Simulation summary

Sc2CaHfO6 (scandium calcium hafnium oxide) (R3)
functional: HSE
calculated direct band gap: 6.340 eV

chalcopyrite silver selenogallate
functional: PET-MAD-S 1.6 (machine-learned potential)
cell volume per atom: 25 Å³ per atom
experimental value: volume 24.42 Å³/atom (diffraction)

V2WCN2 (Amm2), +3% biaxial strain in the (001) plane
functional: GGA-PBEsol
longest center-to-vertex distance in the V coordination polyhedron: 2.156 angstrom
ε_⊥ (normal to the (001) plane): -1.440 %

HfWSi2 (hafnium tungsten silicide) (P4/mmm)
functional: PET-OMAD-S (machine-learned potential)
ΔH_f: -0.3 eV per atom

ordered Sc0.5In0.5N (R-3m), -2.4% equibiaxial strain in (0001)
functional: PET-OMAD-S (machine-learned potential)
E(ε) − E(0): 18.73 meV/atom
average in-plane stress (σ_xx + σ_yy)/2 (tensile > 0): -10.83 GPa

Ta3CN2 (P63/mmc)
functional: GGA-PBEsol
cell volume per atom: 11 Å³ per atom

PbBr2 (P42/mnm), +1% biaxial strain in the (001) plane
functional: GGA-PBEsol
effective mass of electrons: 0.30 mₑ

CuPt-ordered Ga0.5Al0.5As, +2% equibiaxial strain in (0001)
functional: HSE06@PBE
calculated direct band gap: 0.925 eV